Calculated properties

According to DFT (r2SCAN), monoclinic Cs2CaCd2Se4 in C2/m ((010)-plane biaxial strain: -3%, cell clamped out of plane) (remark: without LO-TO splitting) has a highest Γ-point phonon frequency of 221 cm-1.

According to rVV10, TiAs2S6 in R3 (-1.5% biaxial strain in the (0001) plane) has an average volume per atom of 23.7 Å^3/atom.

At the HISS level, monoclinic ordered Cd0.75Zn0.25Te in Pm shows a calculated energy band gap of 2.00 eV.

According to vdW-DF2, tetragonal ordered GeS0.5Se0.5 in I4_1/amd (at p = 2 GPa) has an average volume per atom of 23.4 Å^3/atom.

According to DFT (r2SCAN), trigonal MgLaZn2Ge2 in P-3m1 has a c-axis resistivity–mean free path product of 32.85 10⁻¹⁶ Ω m².

According to DFT-LDA, monoclinic Ga4Sn3GeSe4 in Cm has a calculated energy band gap of 0.00 eV.

At the DFT (r2SCAN) level, hcp Ir in P63/mmc shows a N(E) within ~0.4 eV of EF of 1.189 states/eV per atom, a Voigt–Reuss–Hill shear modulus of 152.4 GPa, a Hill Young's modulus EH of 402.7 GPa, an elastic constant C11 of 640.8 GPa, an elastic constant C12 of 222.7 GPa and an elastic constant C13 of 255.9 GPa. In experiments on Ir (Fm-3m), the Young's modulus is 510 GPa. In experiments on Ir (fcc, Fm-3m), the shear modulus is 210 GPa (293 K).

According to DFT (PBEsol), tetragonal Ti2Pt2NiCuAl2 in P-4m2 (at p = 5 GPa) has a ΔV/V0 of -2.507 %.

According to DFT (PBEsol), 3C-silicon carbide (remark: without LO-TO splitting) has a highest Γ-point phonon frequency of 786 cm-1. Experiment gives it a highest zone-centre phonon of 797.5 cm⁻¹ (3C (zinc blende), 292 K, FTIR reflectance).

At the LDA+SOC level, L12 Fe3Ge (+1.6% isotropic strain within the (001) plane) shows a net magnetization of 1.56 μ_B/atom. Experiment gives unstrained Fe3Ge (cubic L1_2 (ε1), Pm-3m) a saturation moment per atom of 1.65 μB (0 K).

At the rev-vdW-DF2 level, monoclinic Au2HgSiS3Te in Cm (+2.25% isotropic strain within the (001) plane) (remark: doubtful: the gap is so narrow that the bands may be crossed or inverted) shows a calculated energy band gap of 0.10 eV.

According to BEEF-vdW, rhombohedral KNaPb2Br6 in R3 (+2.4% uniaxial deformation along [1-100], cell otherwise fixed) has a calculated energy band gap of 2.93 eV.